At the r2SCAN level, LaYO2(O2) (Cm) shows a high-frequency dielectric constant of 4.04, a frequency of the lowest-lying optic mode at the zone centre of 118 cm^-1 and an ω$_{max}$(Γ) with LO–TO splitting of 856 cm^-1. At the r2SCAN level, the (100) surface of KPd2 (Fd-3m) shows a surface energy of 0.8 J m⁻². According to r²SCANh, BiO$_6$Sr$_2$Y (Pn$\bar{3}$, No. 201) has a mean atomic volume of 15 Å3/atom. At the r²SCAN with independent particles and HSE06's gap, where absorption reaches 1 per μm level, Ca$_4$MgO$_5$ (I4, No. 79) (gap: HSE06, wavelength: 589, thickness: 500) (remark: by direct transitions alone, 0.31 eV above the indirect gap) shows an E(α = 1 μm⁻¹) of 6.03 eV. At the r2SCAN level, the (111) face of Bi$_4$O$_9$Zn (P2/c, No. 13) shows a surface energy of 0.6 J m⁻². According to G0W0 with the Bethe-Salpeter equation (from r²SCAN), spinel zinc gallate has a lowest zero-momentum exciton energy E$_X$ (G0W0/BSE) of 4.98 eV and a calculated exciton binding energy included in the optical gap of 0.23 eV. At the r2SCAN level, Mn6CoRu (Cmmm) shows a bulk modulus K of 118 GPa. According to r²SCAN, without spin-orbit coupling, over all directions, AsOYZn (P4/nmm, No. 129) has a CBM effective mass of 0.57 mₑ. According to r2SCAN, As$_2$S$_4$Sr (P1, No. 1) has a density of 3.29 g/cm^3, an E$_{hull}$ (compound itself excluded from the hull) of 54 meV atom⁻¹ and a cohesive energy per atom of 3.54 eV/atom. At the LDA level, LaVGe3 (P63/mmc) (compare: elements) shows a volume in the local-density approximation of 18.26 Å3/atom, an energy of formation ΔE$_f$ (DFT-LDA) of -0.645 eV/atom and a largest magnetic moment on any atom from DFT-LDA of 0.00 Bohr magnetons. At the r²SCAN+rVV10 level, arsenic dioxide (Pnma, No. 62) shows a mean atomic volume of 13 Å3/atom. As measured, it has a volume of 13.63 Å³/atom (diffraction). At the G0W0 with spin-orbit coupling level, Bi$_4$Se$_7$Si (P$\bar{3}$m1, No. 164) shows a calculated band gap E$_g$ of 0.3 eV. At the the study of doping limits (r²SCAN+rVV10, against HSE06's band edges) level, CsTe$_3$TmZn (Cmcm, No. 63) shows an n-type doping limit below the CBM of 0.38 eV and a p-type doping limit above the VBM of -0.50 eV. At the r²SCANh level, RuS$_{32}$Ti$_{15}$ (R$\bar{3}$m, No. 166) shows a formation enthalpy of -1.4 eV/atom. According to r2SCAN, As$_2$Ba$_2$Ge (P2$_1$/c, No. 14) has a density of 5.18 g/cm^3, an E$_{hull}$ (compound itself excluded from the hull) of -15 meV atom⁻¹ and a cohesive energy per atom of 3.83 eV/atom. According to PBEsol, GaAlSb2 (R3m) has a bulk modulus K of 53 GPa. According to r2SCAN, tristrontium aluminate (C2/c, No. 15) has a magnetic moment of 0.0 μB per atom. According to r²SCAN+rVV10, AlO$_6$Sb$_3$ (Cmc2$_1$, No. 36) has a magnetic moment of 0.0 μB per atom. According to r2SCAN, BaRu$_3$Sn$_6$ (Cmcm, No. 63) has a magnetic moment of 0.0 μB per atom. At the r²SCAN+rVV10 level, MnAlCl6 (P1) shows a rigidity modulus of 12 GPa and a Young's modulus of 31 GPa. At the r2SCAN level, AlGeSe (R$\bar{3}$m, No. 166) shows an electronic part of the relative permittivity at the r²SCAN level of 7.56. At the r2SCAN level, a He$_\text{i}$ center in AuO (C2/m, No. 12) (remark: in a cell of 12 atoms) shows a He binding energy (one added atom) of -0.57 eV and a ΔV$_{rel}$(He_i) of 26.7 Å^3. At the r²SCAN+rVV10 level, C$_{32}$GeNi$_7$O$_{32}$ (R3, No. 146) shows a mean atomic volume of 16 Å3/atom. At the r2SCAN level, lithium cyanide (Pnma, No. 62) shows a formation enthalpy of -0.3 eV/atom. In the lab, it shows a formation enthalpy of -121 kJ/mol. At the HSE06+D3 level, F$_6$Hg$_3$O$_2$Si (P$\bar{3}$m1, No. 164) shows a mean atomic volume of 16 Å3/atom. According to r²SCAN+rVV10, AlCa$_2$O$_4$ (I4/mmm, No. 139) has a largest site-resolved magnetic moment of 0.25 Bohr magnetons, a spontaneous magnetization of 0.15 T, a magnitude of the spin polarization at the Fermi level of 95 % and a magnetic energy difference ΔE = E$_{other}$ − E$_{FM}$ (lowest-energy other order) of 10 meV per magnetic atom. According to r2SCAN, ErNd$_3$O$_6$ (R$\bar{3}$, No. 148) (remark: 4f moments left out) has a magnetic moment of 0.0 μB per atom. At the r2SCAN level, Ni7Ge (Cmmm) shows a rigidity modulus of 89 GPa and a Young's modulus of 235 GPa. According to QSGW, AlAu$_2$GaSe$_4$ (I$\bar{4}$, No. 82) has a lowest direct quasiparticle bandgap at the QSGW level of 1.20 eV. At the r2SCAN level, TbFe2Al (P-3m1) shows a rigidity modulus of 51 GPa and a Young's modulus of 129 GPa. At the HSE06 level, O$_3$SnTi (R$\bar{3}$, No. 148) shows a magnetic moment of 0.0 μB per atom. According to r2SCAN, the (0001) face of D019 Al$_3$Gd has a work function φ of 3.8 eV.